DFT results

[DFT-PBEsol] AuNi3Hf4 [Pm]: density of states within about 0.2 eV of the Fermi energy = 0.678 states/eV per atom
[AK13] GaCsSe3 [Cc], +3% shear strain between [100] and [010]: computed E_gap = 2.82 eV [measured: unstrained GaCsSe3 (monoclinic, one-dimensional chains with diselenide units, P21/c): band gap 2.17 eV (powder, UV/vis diffuse reflectance)]